Computed values

Formula & Space group & System & Theory & Remark & Result & lab value \\
\hline
C$_3$H$_6$Cl$_6$Si$_3$ & No. 2 & at p = 2 GPa & DD-RSH-CAM & - & computed smallest direct gap 8.462 eV & - \\
WV$_2$O$_8$ & No. 35 & +0.5% equibiaxial strain in (001) & r²SCAN & - & computed smallest direct gap 1.773 eV & - \\
AlIn$_5$As$_6$ & No. 6 & - & r2SCANh & - & computed smallest direct gap 0.856 eV & - \\
CaTi2O4-type magnesium aluminate & - & +3.6% equibiaxial strain in (001) & BLYP & - & computed smallest direct gap 4.877 eV & - \\
BaCaCdAs2 & Cmc21 & - & HSE06 & - & computed smallest direct gap 1.371 eV & - \\
O8SSeTe2 & Cm & ε_[010] = +0.5%, uniaxial & GW (G0W0@r2SCAN) & - & computed smallest direct gap 4.738 eV & - \\
AgCuC$_4$N$_6$ & No. 38 & +2% equibiaxial strain in (001), other strain components zero & HSE06 & - & computed smallest direct gap 3.882 eV & - \\
AlAg$_2$NaBr$_6$ & No. 225 & - & HSE06 & - & computed smallest direct gap 2.136 eV & - \\
Sr$_9$Te$_2$SeC$_9$ & No. 189 & fixed Ca$_9$Te$_2$SeC$_9$ cell & HSE06 & - & computed smallest direct gap 2.091 eV & - \\
Al$_4$SiO$_8$ & No. 12 & - & LDA & - & computed smallest direct gap 4.758 eV & Al4SiO8 (mullite, Pbam): band gap 7.7 eV (single crystal, electron energy loss) \\
In$_3$Cs & No. 119 & -1.5% [001] uniaxial strain, lateral dimensions fixed & HSE06 & - & computed smallest direct gap 0.446 eV; energy relative to the unstrained cell 1.600 meV/atom; uniaxial stress, positive in tension -0.895 GPa & - \\
NaInHfF6 & P312 & +1% biaxial strain in the (10-10) plane & PBEsol & - & computed smallest direct gap 4.238 eV & - \\
PbMgNaCs & No. 40 & uniaxial strain ε = -0.75% along [001] & mTASK & - & computed smallest direct gap 1.032 eV & - \\
BSe & P-3m1 & - & r2SCAN+D3(BJ) & - & computed smallest direct gap 3.297 eV & - \\
C$_{18}$H$_{18}$Br$_2$N$_2$O$_2$ & No. 2 & - & sX-LDA & - & computed smallest direct gap 4.048 eV; hole mass (harmonic mean over directions) 3.659 m_e & - \\
PbHgMg$_4$Se$_4$Te$_2$ & No. 8 & +1.5% equibiaxial strain in (010) & DD-RSH-CAM & - & computed smallest direct gap 2.281 eV & - \\
CaN$_6$ & No. 70 & -3.6% equibiaxial strain in (100) & HSE06 & - & computed smallest direct gap 4.585 eV; energy relative to the unstrained cell 9.759 meV/atom; mean in-plane stress, positive in tension -3.024 GPa & - \\
HfSrTeO$_6$ & No. 149 & - & QSGW & - & computed smallest direct gap 6.602 eV & - \\
Mg2Zn3Se3Te2 & Cm & - & HSE06 & - & computed smallest direct gap 2.358 eV & - \\
Pb$_2$HgCa$_4$ & No. 166 & - & r²SCAN & doubtful: the gap is so narrow that the bands may be crossed or inverted & computed smallest direct gap 0.518 eV & - \\
skippenite (Bi2Se2Te) & R-3m & - & GW (G0W0@r2SCAN) & - & computed smallest direct gap 1.099 eV & Bi2Se2Te (alloy, R-3m): band gap 0.25 eV (ARPES at 10-80 K) \\
Ag3GeF7 & R3m & -3% uniaxial strain along [11-20] & evGW@r2SCAN & - & computed smallest direct gap 4.372 eV & - \\
Sr4Zr3TiO12 & P4/mmm & at 2 GPa & HSEsol & - & computed smallest direct gap 3.675 eV & - \\
SrAg2Se2 & C2/c & - & r²SCAN & - & computed smallest direct gap 1.014 eV & - \\
In$_5$P$_2$N$_2$Sb & No. 5 & - & HSE06 & - & computed smallest direct gap 0.155 eV & - \\
Bi$_3$PTe$_6$ & No. 160 & - & r2SCAN+rVV10 & - & computed smallest direct gap 0.344 eV & - \\
aluminum arsenate & No. 20 & - & SCAN0 & - & computed smallest direct gap 7.477 eV & - \\
C$_{51}$H$_{33}$Cl$_3$O$_4$S$_4$ & No. 1 & at p = 2 GPa & LDA & - & computed smallest direct gap 2.329 eV & - \\
TaLaN$_2$O & No. 69 & +0.5% equibiaxial strain in (100) & HSE06 & - & computed smallest direct gap 1.650 eV; energy relative to the unstrained cell 0.962 meV/atom; mean in-plane stress, positive in tension 2.619 GPa & unstrained TaLaN2O (alloy, Imma): band gap 2.0 eV (optical measurement) \\
KAgHgS2 & C2/m & +3% biaxial strain in the (010) plane & B3LYP & - & computed smallest direct gap 1.507 eV & - \\
KGaTe2 & Cccm & - & HSE06 & - & computed smallest direct gap 1.904 eV & - \\
carbon monoxide & No. 62 & - & HSE06+D3 & - & computed smallest direct gap 7.751 eV & - \\